First-principles data

r²SCAN run on KCuZrTeSe2 (P21/m) finished: ΔHf = -1.22 eV/atom
r²SCAN run on Ba2AgO3 (Pbcm) finished: incompressibility = 78 GPa
r²SCAN run on OsIrAl3 (I4mm) finished: ΔHf = -0.75 eV/atom
r2SCAN+rVV10 run on KAgSe (P63/mmc) finished: incompressibility = 34 GPa
r²SCAN run on NaCa2CoN3 (Cmcm), neutral N vacancy finished: net magnetic moment of the vacancy supercell relative to the pristine supercell = 1 μB
r²SCAN run on sulvanite-type copper tantalum telluride, neutral vacant Cu site, copper-rich environment finished: defect formation enthalpy ΔHf = 0.95 eV
LDA run on MgHf15C8N8 (P1) finished: total magnetic moment per atom = 0.00 Bohr magnetons per atom
band alignment (HSE06, as a correction to r2SCAN+rVV10) run on Rb2KRh2I9 (P-3m1), (10-10) slab, against: TiO2 (remark: about 0.5 eV less on a face of like energy; the crystal distorts in a learned potential) finished: HSE06 conduction band offset at the most stable surface relative to rutile TiO2 = 0.84 eV
r²SCAN run on Co4Ge3As (R3) finished: modulus of rigidity = 61 GPa, Young's modulus (Y) = 159 GPa
a search for surface states (r2SCAN+rVV10) run on ZnBe2Se3 (Imm2) (remark: may differ on a face or cut of like energy) finished: calculated part of the energy gap Eg taken up by surface states = 0.21 eV, calculated extent of occupied surface states into the band gap = 0.00 eV, calculated in-gap extent of unoccupied surface states below the bulk CBM = 0.21 eV
r²SCAN run on SrAg4PdAl4Si4O18 (I41/amd) finished: density = 3.33 g cm⁻³, signed distance to the hull of all other phases (positive above) = 194 meV atom⁻¹, crystal binding energy relative to isolated atoms = 5.47 eV/atom
TASK run on CuBe3AlO5 (P3m1) finished: calculated bandgap = 3.15 eV
r²SCAN run on CaTa2O6 (calcium metatantalate) (P-31m), interstitial He (remark: in a cell of 18 atoms) finished: E_bind (single He interstitial) = -0.50 eV, ΔV on adding one He atom = 13.5 Å³
HSE06+D3 run on β-tellurium dioxide (Pbca) finished: calculated smallest direct band-gap energy Eg,dir = 3.34 eV, calculated band gap including spin-orbit coupling = 3.26 eV, density = 5.89 g cm⁻³, signed distance to the hull of all other phases (positive above) = -62 meV atom⁻¹ [experiment: optical gap = 3.7 eV (optical absorption), density = 5.751 g/cm³ (tellurite, 298 K, X-ray cell volume)]
r²SCAN run on YbAgSn (P-6m2) finished: lowest E_f (antisite pair) = 1.19 eV
r2SCAN+rVV10 run on ScSbO4 (P21/c) finished: ΔHf = -2.62 eV/atom